Simulation summary

Calculations on a neutral P vacancy defect (VP) (next to 6 Cr) in hexagonal Cr2P3W [P-6m2] (24 atoms per supercell) with r²SCAN yield a DOS near EF (about ±0.4 eV) of 0.664 states/eV per atom. With r²SCAN, we obtain for a (111) slab of strontiofluorite (F2Sr) (d_slab = 6.6 Å) a valence band maximum below the vacuum level of 8.06 eV. As measured, F2Sr (Fm-3m) has an ionisation energy of 10.96 eV (printed as work function, Fermi energy plus half the gap). Calculations on Bi2BrI5 [Cm] with r2SCAN+D4 (remark: doubtful: it includes the strain energy of another functional's geometry) yield a formation energy of -0.82 eV atom⁻¹. Calculations on a neutral Te vacancy defect (VTe) in rhombohedral PbSSnTe [R3m] (28 atoms per supercell) with PBE+rVV10L yield a largest on-site spin moment of 0.000 μ_B. Calculations on tetragonal ClLi [I4/mmm] with GGA-PBEsol yield a volume of 16.5 Å3/atom. Experimentally, ClLi (Fm-3m) has a volume of 17.00 Å³/atom (diffraction). Calculations on a neutral Ti interstitial in HfTiZr2O8 [C222] (36-atom cell, from the pure elements) with GGA-PBE (remark: doubtful: it includes the strain energy of another functional's geometry) yield an E_form of 1.36 eV. Calculations on pyrochlore Ge2In2O7 with HSE06@PBE yield a calculated largest energy gap near the Fermi level of 3.278 eV and a calculated HOMO-LUMO gap of 3.278 eV. Experiment gives Ge2In2O7 (C2/m) a band gap of 4.43 eV. Calculations on a neutral O vacancy in MgNiO2 [R-3m] (28-atom cell, from the pure elements) with r²SCAN yield an E_form of 5.58 eV. With GGA-PBE, we obtain for the (110) surface of Ti3Pd5 [P4/mmm] (7.0 Å film) an average nearest-neighbor distance of 2.611 Å, a slab thickness d between the centres of the outermost atoms of 4.580 Å and a shortest interatomic distance of 2.569 Å. With AM05, we obtain for orthorhombic MgO4SiZn [Imma] a volume of 9.6 Å3/atom. With GGA-PBE, we obtain for Fe2Sc3InS8 [R-3m] (remark: doubtful) a DOS near EF (about ±0.4 eV) of 0.428 states/eV per atom and a spin polarization near EF of -96.85 %. Calculations on a (101) slab of tetragonal CoSc2 [I4/mcm] (d_slab = 4.2 Å) with r²SCAN (remark: doubtful: it includes the strain energy of another functional's geometry) yield a surface energy γ of 1.34 J/m2. With r²SCAN, we obtain for alpha-Cr a DOS near EF (about ±0.2 eV) of 0.619 states/eV per atom and a mean Fermi velocity ⟨vF⟩ of 5.676 10⁵ m/s. With GFN1-xTB (tight binding), we obtain for a neutral W vacancy defect (VW) in trigonal NbS2Se2W [P3m1] (24 atoms per supercell) a DOS near EF (about ±0.4 eV) of 0.823 states/eV per atom. With SevenNet-0+D3(BJ) (machine-learned potential), we obtain for monoclinic ordered Na0.5Li0.5Ta0.5Nb0.5O3 [Cm] a volume of 15.5 Å3/atom. Calculations on monoclinic Ga2InP3 [Cm] with GGA-PBEsol yield a volume of 21.8 Å3/atom.